Simulation summary

Ba2O6SbTl (space group #225) | r2SCAN + spin-orbit coupling (remark: The undoped crystal's own electrons and holes change the coefficient by 10 μV/K or more up to 10¹⁹ per cm³ at 300 K, up to 10²⁰ at 600 K and up to 10²¹ at 900 K, and the second set's often at heavier doping and lower temperature too. Those values, of which some even have their sign reversed, hang on the gap, and on giving electrons and holes the same relaxation time. r2SCAN usually makes a gap too narrow. HSE06 gives these bands a gap of 1.10 eV) | intrinsic electron or hole concentration at room temperature: 2.5e+17 cm⁻³ | intrinsic electron or hole concentration at 600 K: 5.6e+18 cm⁻³ | intrinsic electron or hole concentration at 900 K: 1.9e+19 cm⁻³
IrMgO6Rh2 (space group #146), at 300 kelvin | DFT (r2SCAN) | intragrain lattice thermal conductivity along a for a grain size of 100 nm: 11 W/m·K | single-grain lattice thermal conductivity κl (b axis, 100 nm grain): 11 W/m·K | single-grain lattice thermal conductivity κl (c axis, 100 nm grain): 10 W/m·K
PbFCl-type yttrium oxychloride | DFT (r2SCAN) | cell volume per atom: 16.9 Å3/atom; vs experimental value: volume = 16.75 Å³/atom (diffraction)
Ge2S6Si (space group #72), n-type conduction | HSE06 + spin-orbit coupling | largest ratio of power factor to scattering time at room temperature: 12 ×10¹⁰ W/(m K² s) | largest ratio of power factor to scattering time at 600 K: 25 ×10¹⁰ W/(m K² s) | largest ratio of power factor to scattering time at 900 K: 38 ×10¹⁰ W/(m K² s)